First-principles data

When NbZrGe2O8 [P-4m2] (at 4.5 GPa) is calculated with DFT-PBEsol (remark: doubtful), the DOS near EF (about ±0.4 eV) is 0.176 states/eV per atom.
We ran PW91 on CoGa₃ [P4₂/mnm] (+2% uniaxial deformation along [100], cell otherwise fixed) and found that its DOS near EF (about ±0.4 eV) is 0.415 states/eV per atom.
We ran DFT-PBEsol on Hf₈N₅ [P4̄m2] (+3.6% uniaxial deformation along [001], cell otherwise fixed) and found that its DOS near EF (about ±0.4 eV) is 0.432 states/eV per atom and its σ (uniaxial, tension positive) is 11.46 GPa.
When Cr₂WMoN₄ [P3m1] (ordering with P3m1 symmetry, 14% of pairs unlike) is calculated with DFT (LDA), the DOS near EF (about ±0.4 eV) is 0.609 states/eV per atom.
We ran WC on Mo₅B₂Si T2 phase (at a pressure of 20 GPa) and found that its DOS near EF (about ±0.4 eV) is 0.568 states/eV per atom.
When VNbO4 [I-4m2] (spins ferromagnetic) is calculated with MS2, the DOS near EF (about ±0.4 eV) is 0.220 states/eV per atom, the spin polarization around the Fermi energy is 80.62 % and the maximum local spin moment is 1.759 Bohr magnetons.
When Co₄NiSi₁₀ [R3̄m] (under biaxial strain of +1.6% in the (101̄0) plane) is calculated with DFT-r2SCAN, the DOS near EF (about ±0.4 eV) is 0.269 states/eV per atom, the strain-induced change in total energy is 6.280 meV per atom and the half-trace of the in-plane stress tensor (compression negative) is 4.887 GPa.
When Li₁₃Sn₅ [P3̄m1] (at a pressure of 6 GPa) is calculated with DFT-PBEsol, the DOS near EF (about ±0.4 eV) is 0.169 states/eV per atom.
When orthorhombic MnNiGe (uniaxial strain ε = +3.6% along [010]) is calculated with DFT-PBE, the DOS near EF (about ±0.4 eV) is 0.541 states/eV per atom, the spin polarization around the Fermi energy is -29.61 %, the maximum local spin moment is 2.994 Bohr magnetons and the strain-induced change in total energy is 5.165 meV per atom.
We ran PBE+D4 on Al₃B₅N₈ [P3m1] and found that its DOS near EF (about ±0.4 eV) is 0.169 states/eV per atom.
When Ge₃Si₅C₄ [Pm] (under biaxial strain of -1.6% in the (100) plane) is calculated with DFT-PBE, the DOS near EF (about ±0.4 eV) is 0.183 states/eV per atom and the half-trace of the in-plane stress tensor (compression negative) is -3.103 GPa.
When FeTaO₂Se₂ [Cmmm] is calculated with DFT-PBEsol (remark: not the ground state; doubtful), the DOS near EF (about ±0.4 eV) is 0.674 states/eV per atom.
When RuCr₂Pd [P4/mmm] is calculated with DFT-PBEsol, the DOS near EF (about ±0.4 eV) is 1.376 states/eV per atom and the maximum local spin moment is 2.431 Bohr magnetons.
When AgCd₂AlTe₄ [Pmm2] is calculated with PBE+D4, the DOS near EF (about ±0.4 eV) is 0.044 states/eV per atom.
We ran DFT (LDA) on MgMn₂Se₄ [Fd3̄m] (magnetic ordering: ferromagnetic) (remark: doubtful) and found that its DOS near EF (about ±0.4 eV) is 0.820 states/eV per atom and its spin polarization around the Fermi energy is -69.52 %.
When W2Nb2S7Se [Pm] is calculated with r2SCAN+D3(BJ), the DOS near EF (about ±0.4 eV) is 0.406 states/eV per atom.
We ran DFT-PBE on Mn₃SnN [R3̄m] (under biaxial strain of +0.5% in the (0001) plane) and found that its DOS near EF (about ±0.4 eV) is 0.670 states/eV per atom, its maximum local spin moment is 2.674 Bohr magnetons, its strain-induced change in total energy is 0.388 meV per atom and its half-trace of the in-plane stress tensor (compression negative) is 1.247 GPa. Experiment gives unstrained Mn3SnN (Pm-3m) an ordered moment of 2.5 μB (powder, for Mn, 250 K, neutron diffraction).
We ran DFT (LDA) on Mo₄GaSe₈ [F4̄3m] (+1.6% biaxial strain in (001), no Poisson relaxation) (remark: doubtful) and found that its DOS near EF (about ±0.4 eV) is 0.390 states/eV per atom.
When Zn5Ge3O8 [Cm] is calculated with vdW-DF-C09, the DOS near EF (about ±0.4 eV) is 0.062 states/eV per atom.
When tungsten trisulfide [P6/mmm] is calculated with PW91, the DOS near EF (about ±0.4 eV) is 0.514 states/eV per atom.
When Ir₃Co₅Si₈ [Cm] is calculated with DFT-PBE, the DOS near EF (about ±0.4 eV) is 0.430 states/eV per atom, the spin polarization around the Fermi energy is -3.50 % and the maximum local spin moment is 0.497 Bohr magnetons.
We ran WC on Ba₂Fe₄S₃Se₃ [Amm2] ([010]–[001] shear strain: +1.5%) (remark: doubtful) and found that its DOS near EF (about ±0.4 eV) is 0.706 states/eV per atom, its strain-induced change in total energy is 0.343 meV per atom and its shear stress is 0.363 GPa.
We ran vdW-DF-cx on SnSi₅C₄Ge₂ [P3m1] (uniaxial strain ε = -1% along [11̄00]) and found that its DOS near EF (about ±0.4 eV) is 0.167 states/eV per atom.
When HfTi₂VO₈ [Cmmm] is calculated with DFT (LDA) (remark: doubtful: the average over energy may be far from the value at the Fermi level itself, and can even change the other way), the DOS near EF (about ±0.4 eV) is 0.292 states/eV per atom and the spin polarization around the Fermi energy is 74.73 %.
When lithium iron nitride [Ibam] is calculated with RPBE, the DOS near EF (about ±0.4 eV) is 0.378 states/eV per atom, the spin polarization around the Fermi energy is -35.40 % and the maximum local spin moment is 0.839 Bohr magnetons.
We ran DFT-PBEsol on Lu2CoAl8 [P4/mmm] (at 12 GPa) and found that its DOS near EF (about ±0.4 eV) is 0.289 states/eV per atom.
We ran DFT-PBE on TaAl₅ [R3̄c] and found that its DOS near EF (about ±0.4 eV) is 0.273 states/eV per atom.
We ran PBE+D3(BJ) on MoReS₂Se₂ [Pm] (under biaxial strain of +2.4% in the (001) plane) and found that its DOS near EF (about ±0.4 eV) is 0.225 states/eV per atom, its strain-induced change in total energy is 14.29 meV per atom and its half-trace of the in-plane stress tensor (compression negative) is 5.049 GPa.
We ran DFT-PBE on Ni₃AgCu₂Sn₂ [Cmmm] (under biaxial strain of -0.8% in the (100) plane) (remark: doubtful) and found that its DOS near EF (about ±0.4 eV) is 0.510 states/eV per atom.
We ran DFT-r2SCAN on Nb₅MoC₃B₃ [P3m1] (at a pressure of 7.5 GPa) and found that its DOS near EF (about ±0.4 eV) is 0.407 states/eV per atom.
We ran LAK on Ni8GeSi7 [Pm] and found that its DOS near EF (about ±0.4 eV) is 0.264 states/eV per atom.
When Zr₂Sn₃Se₁₀ [C2/m] (under biaxial strain of +1% in the (100) plane) is calculated with DFT (LDA) (remark: doubtful), the DOS near EF (about ±0.4 eV) is 0.266 states/eV per atom.